ordered In0.25Al0.75P0.5As0.5 [P1], neutral Va_Al (site 1 of 3), 32 atoms per supercell / r²SCAN (remark: doubtful) / theoretical widest band gap in the vicinity of the Fermi level 0.645 eV / theoretical energy gap between occupied and unoccupied states 0.000 eV
K2Al2O3F2 [C2/m] / HSE03 / theoretical widest band gap in the vicinity of the Fermi level 5.473 eV / theoretical energy gap between occupied and unoccupied states 5.473 eV
BeCd3O4 (beryllium cadmium oxide) [Pmn2_1], Cu_Cd (site 2 of 2), 1 out of 12 / HSE06 / theoretical widest band gap in the vicinity of the Fermi level 1.895 eV / theoretical energy gap between occupied and unoccupied states 1.895 eV / total spin moment m_s of the cell 1 Bohr magnetons / highest spin magnetic moment among all atomic sites 0.765 Bohr magnetons
Rb3LuF6 (rubidium lutetium fluoride) [C2/m], O_F (3-fold site), 1 out of 18 / HISS / theoretical widest band gap in the vicinity of the Fermi level 4.998 eV / theoretical energy gap between occupied and unoccupied states 4.998 eV / total spin moment m_s of the cell 1 Bohr magnetons / highest spin magnetic moment among all atomic sites 0.893 Bohr magnetons
K3Cu3P2 (potassium copper phosphide) [R-3m], neutral Va_Cu, 32 atoms per supercell / GGA-PBEsol / theoretical widest band gap in the vicinity of the Fermi level 0.789 eV / theoretical energy gap between occupied and unoccupied states 0.000 eV
In8TeS2Se5 [P3m1], neutral In vacancy (site 7 of 8), 48-atom cell / HSE06+D3(BJ) (remark: doubtful: the run may have ended in a false, metastable or unconverged electronic or spin state) / theoretical widest band gap in the vicinity of the Fermi level 0.803 eV / theoretical energy gap between occupied and unoccupied states 0.000 eV
NiWO4 [P2/c], C substituting for O (next to 2 Ni and 1 W), 1 in 16 / HSE06 (remark: not the ground state) / theoretical widest band gap in the vicinity of the Fermi level 1.501 eV / theoretical energy gap between occupied and unoccupied states 1.501 eV / total spin moment m_s of the cell 8 Bohr magnetons / highest spin magnetic moment among all atomic sites 1.761 Bohr magnetons [experimental value: undoped NiWO4 (monoclinic wolframite, P2/c): band gap 3.0 eV (powder, 300 K, optical absorption)]
InAl2NP2 [Imm2], neutral Va_In, 30 atoms per supercell / r²SCAN+D3(BJ) / theoretical widest band gap in the vicinity of the Fermi level 1.124 eV / theoretical energy gap between occupied and unoccupied states 0.082 eV
AgMnInTe3 (silver manganese indium telluride) [P1], neutral Te_i, 36 atoms per supercell / HSE06 / theoretical widest band gap in the vicinity of the Fermi level 1.240 eV / theoretical energy gap between occupied and unoccupied states 1.240 eV / total spin moment m_s of the cell 0.000 Bohr magnetons / highest spin magnetic moment among all atomic sites 4.476 Bohr magnetons
ZrGeO4 [C2/c], Sc substituting for Zr, 1 in 4 / SCAN / theoretical widest band gap in the vicinity of the Fermi level 4.440 eV / theoretical energy gap between occupied and unoccupied states 0.000 eV
SrTa4O11 (strontium tantalum oxide) [P6_322], Hf_Ta (site 2 of 2), 1 out of 8 / sX-LDA (remark: doubtful) / theoretical widest band gap in the vicinity of the Fermi level 2.225 eV
BaLa2RuO6 (barium lanthanum ruthenium oxide) [R-3], neutral Ba_La, 40 atoms per supercell / r²SCAN / theoretical widest band gap in the vicinity of the Fermi level 0.316 eV / theoretical energy gap between occupied and unoccupied states 0.257 eV